| crystal | symmetry | theory | cell volume per atom [Å3/atom] | measured |
|---|---|---|---|---|
| tetragonal Al$_{2}$Ag$_{6}$V | I4/mmm | DFT-r2SCAN | 16 | - |
| tetragonal WZr$_{2}$Si$_{2}$ | P4/mbm | DFT-r2SCAN | 17 | - |
| orthorhombic RhAg$_{47}$S$_{24}$ | Amm2 | r2SCANh | 21 | - |
| CaHf2(CN2)2N2 | R-3m | DFT-r2SCAN | 13 | - |
| orthorhombic TaMn$_{2}$Li$_{3}$O$_{6}$ | Fddd | r2SCAN+U | 10 | - |
| orthorhombic Ti$_{3}$FeMg$_{2}$N$_{6}$ | Pmma | DFT-r2SCAN | 11 | - |
| pyrite-type PtBi2 | Pa-3 | r2SCAN+rVV10 | 25 | volume 25.09 Å³/atom (diffraction) |
| orthorhombic Ti$_{16}$PdPb$_{7}$O$_{40}$ | Amm2 | r2SCANh | 14 | - |